Calculated properties

Within r2SCAN, Sr4SeS3 (C2/m) is found to have a shear modulus of 34 GPa and an E of 82 GPa.
RbOH·H2O (Cmc2_1) was studied in HSE06, where its calculated minimum vertical gap between the valence and conduction bands equals 6.18 eV and its calculated Eg^SOC equals 6.11 eV.
monoclinic ZnWO4 was studied in HSE06, where its highest principal lattice thermal conductivity at room temperature from the Peierls–Boltzmann equation with the HSE06 hybrid functional equals 5.54 W/(m K).
NaCl-type ScSe was studied in linear response in PBEsol, where its electron-phonon coupling constant equals 0.92.
Within r2SCAN, SrGa12O19 (P6_3mc) is found to have a compression modulus of 189 GPa.
Ni2IO6 (C2) was studied in r2SCAN+U, at 300 K with vibrations, where its mean atomic volume at room temperature including lattice vibrations from r2SCAN with a Hubbard U correction equals 10.62 Å³ per atom.
Within r2SCAN, Hf2IrGe (P2_1/m) is found to have a shear modulus of 65 GPa and an E of 171 GPa.
Within r2SCAN, MgIn10O16 (R3m) is found to have a formation energy of -1.8 eV/atom.
Within r2SCAN, CaO is found to have a fraction of the positive contribution to thermal expansion canceled by modes with negative Grüneisen parameters at room temperature (r2SCAN) of 0.00 % and a fully quasi-harmonic mean linear thermal expansivity at room temperature computed with r2SCAN of 12.2 ppm/°C. Experimentally, it has a linear thermal expansion coefficient of 13.8 10⁻⁶/K (rock salt).
FeCo2 (I4/mmm) was studied in r2SCAN, from the optical spectrum, where its plasma frequency of the conduction electrons equals 7.28 eV.
CaGa6Te10 (C2) was studied in r2SCAN+rVV10, where its shear modulus equals 16 GPa and its E equals 39 GPa. As measured, CaGa6Te10 (R32) has a Young's modulus of 34.6 GPa (polycrystal, 96% dense, 295 K, from ultrasonic speeds).
Sr2Nb5O9 (P4/mmm) was studied in r2SCANh, where its ρ_calc equals 6.32 g cm⁻³ and its formation energy with respect to competing phases equals 22 meV atom⁻¹.
The (010) facet of ZnAl2GeN4 (Pmn2_1) was studied in r2SCAN+rVV10, where its surface energy equals 2.2 J/m².
Within r2SCAN, from the optical spectrum, ScCoGa5 (P4/mmm) is found to have a plasma frequency of the conduction electrons of 4.74 eV.
Within MPB, on r2SCAN with the gap of HSE06, CaMg2As2 (P-3m1) is found to have a minimum wavelength for anomalous GVD in a waveguide of 797 nm.
Within DD-RSH-CAM with spin-orbit coupling, SrIn2O4 (Pnma) is found to have a calculated smallest vertical gap relative to the band gap Eg, both from DD-RSH-CAM of 0.07 eV.
Within r2SCAN, the (130) facet of Ti3P (P4_2/n) is found to have a surface energy of 2.2 J/m².
Cu3Au-type PaIr3 was studied in the Boltzmann equation for a metal (on r2SCAN's electron-phonon coupling, with PBEsol's spin-orbit correction), where its electron mean free path λ at room temperature (r2SCAN, with any SOC correction) equals 19.8 nm, its r2SCAN electron-phonon resistivity at room temperature, SOC-corrected where applicable equals 7.27 micro-ohm cm, its r2SCAN resistivity of a square wire of width 8 nm at room temperature, including any spin-orbit correction equals 18.9 micro-ohm cm, its Drude scattering time τ at room temperature equals 23.2 fs, its resistivity anisotropy ρ_max/ρ_min (r2SCAN, with any spin-orbit correction) equals 1.00 and its electrical resistivity due to phonon scattering at room temperature in the direction of highest conductivity (r²SCAN plus any spin-orbit coupling correction) equals 7.27 micro-ohm cm.
Within r2SCAN, AgSbTe2 (R-3m) is found to have a shear modulus of 19 GPa and an E of 52 GPa.
Within r2SCAN+rVV10, the (001) facet of In3AsSe3 (Cm) (remark: may be polar) is found to have a surface energy of 0.6 J/m².
Nb9O21(AsO4) (C2) was studied in DD-RSH-CAM with spin-orbit coupling, where its calculated band gap Eg equals 4.8 eV.
Sc3Co2Ga9 (Immm) was studied in r2SCAN, where its magnetic moment equals 0.0 μ_B/atom.
YCuTe2 (P3m1) (temperature: 300) was studied in r2SCAN, where its lattice thermal conductivity along the most conductive direction at room temperature (BTE, r2SCAN) equals 4.24 W/(m K), its isotropic average of the lattice thermal conductivity tensor at room temperature without isotopic disorder (phonon Boltzmann equation, r2SCAN meta-GGA) equals 3.89 W/(m K), its τ_4ph⁻¹/τ_tot⁻¹ for heat-carrying modes (r2SCAN-BTE, T = 300 K) equals 11.3 %, its phonon MFP at 50% of cumulative κL at room temperature from the Boltzmann transport equation with r2SCAN equals 57.2 nm, its lattice thermal conductivity κa at room temperature from r2SCAN BTE calculations equals 4.24 W/(m K) and its lattice contribution to the thermal conductivity along b at room temperature (Boltzmann transport, r2SCAN meta-GGA) equals 4.24 W/(m K).
Within r2SCAN, Nd2CoOs3 (R-3m) is found to have a cell volume per atom of 18 Å³ per atom.